{"compound": "orthorhombic MgN2Si", "system": "+2.4% biaxial strain in (010), no Poisson relaxation", "method": "DFT (PBEsol)", "computed direct band gap [eV]": 3.994, "lab value": "MgN2Si (Pna21): smallest direct gap 6.35 eV (film, optical transmittance)"}
{"compound": "wurtzite AlAs", "space_group": "P63mc", "system": "+1.5% biaxial strain in the (0001) plane", "method": "GW (G0W0 from LDA)", "computed direct band gap [eV]": 2.003, "lab value": "unstrained AlAs (F-43m): smallest direct gap 3.02 eV (at room temperature)"}
{"compound": "cubic PbZrO3", "space_group": "Pm-3m", "system": "at 6 GPa", "method": "DFT (PBEsol)", "computed direct band gap [eV]": 2.364}
{"compound": "monoclinic BiLi2LuS4", "space_group": "C2/m", "method": "PW91", "computed direct band gap [eV]": 2.439}
{"compound": "ilmenite-type LiO3Ta", "method": "DFT-LDA", "computed direct band gap [eV]": 4.332, "lab value": "LiO3Ta (R3c): smallest direct gap 4.9 eV (298 K)"}
{"compound": "hexagonal BN", "system": "ε_[1-100] = -2.4%, uniaxial", "method": "PBE+rVV10L", "computed direct band gap [eV]": 3.592, "lab value": "BN (hexagonal (h-BN), P63/mmc): smallest direct gap 6.45 eV (film, doped, 300 K, photocurrent excitation spectroscopy)"}
{"compound": "InGaP2", "space_group": "P3m1", "system": "on the lattice of InGaAs2", "method": "DFT-LDA", "remark": "doubtful: the gap is so narrow that the bands may be crossed or inverted", "computed direct band gap [eV]": 0.018, "lab value": "unstrained InGaP2 (alloy, F-43m): band gap 1.9 eV (295 K)"}
{"compound": "hexagonal ordered InSe0.5S0.5", "space_group": "P-6m2", "system": "ε_[11-20] = -0.5%, uniaxial", "method": "hybrid DFT (HSE06)", "computed direct band gap [eV]": 1.159}
{"compound": "tetragonal S2Zr", "space_group": "P4_2/nmc", "method": "WC", "computed direct band gap [eV]": 0.808}
{"compound": "tetragonal AsNa6PSe8", "space_group": "P-4", "method": "HSE06@PBE", "computed direct band gap [eV]": 1.509}
{"compound": "Al2AsPO8", "space_group": "I-4", "system": "-1.2% biaxial strain in the (001) plane", "method": "HSE06@PBE", "computed direct band gap [eV]": 6.705}
{"compound": "Ga3Al2AsSb4", "space_group": "Imm2", "method": "DFT (PBE)", "remark": "doubtful: the gap is so narrow that the bands may be crossed or inverted", "computed direct band gap [eV]": 0.126}
{"compound": "tetragonal KLaO6Ti2", "space_group": "P4/mmm", "system": "under +3.6% shear between [100] and [001]", "method": "PBE0", "computed direct band gap [eV]": 4.243}
{"compound": "hexagonal ordered In0.5Ga0.5S", "space_group": "P-6m2", "system": "at the lattice parameters of InGaSe2", "method": "PBE0@PBE", "computed direct band gap [eV]": 1.889}
{"compound": "monoclinic Li2NbO6Ta", "space_group": "C2/c", "method": "HSE06@PBE", "computed direct band gap [eV]": 5.895}
{"compound": "Bi2Te3", "system": "ultrathin sheet", "method": "hybrid DFT (HSE06)", "computed direct band gap [eV]": 1.713}
{"compound": "hexagonal ordered W0.5Mo0.5S2", "space_group": "P-6m2", "method": "DFT (PBE)", "computed direct band gap [eV]": 1.548, "lab value": "W0.5Mo0.5S2 (alloy, P63/mmc): smallest direct gap 1.86 eV (300 K, A exciton transition energy, exciton binding not added)"}
{"compound": "rhombohedral ordered Ge0.375Si0.625", "space_group": "R3m", "method": "hybrid DFT (HSE06)", "computed direct band gap [eV]": 1.598}
{"compound": "β-Li3O4P", "system": "under biaxial strain of -0.75% in the (100) plane", "method": "TPSS", "computed direct band gap [eV]": 6.302, "lab value": "unstrained Li3O4P (Pnma): optical gap 8.16 eV (single crystal, 293 K, optical absorption edge at K = 100 cm-1)"}
{"compound": "K2NiF4-type HfO4Sr2", "system": "under biaxial strain of +0.8% in the (100) plane", "method": "DFT (PBE)", "computed direct band gap [eV]": 3.872}
{"compound": "trigonal Cd3S2Se", "space_group": "P3m1", "system": "at 3 gigapascals", "method": "hybrid DFT (HSE06)", "computed direct band gap [eV]": 1.549}
{"compound": "orthorhombic Cl3S2SbSn2", "space_group": "Cmc2_1", "method": "DFT (PBE)", "computed direct band gap [eV]": 0.996}
{"compound": "PbTiO3", "space_group": "Amm2", "method": "GLLB-SC", "computed direct band gap [eV]": 3.680}
{"compound": "trigonal AlGaIn6N8", "space_group": "P3m1", "system": "ε_[0001] = -3%, uniaxial", "method": "HSE06@PBE", "computed direct band gap [eV]": 1.403}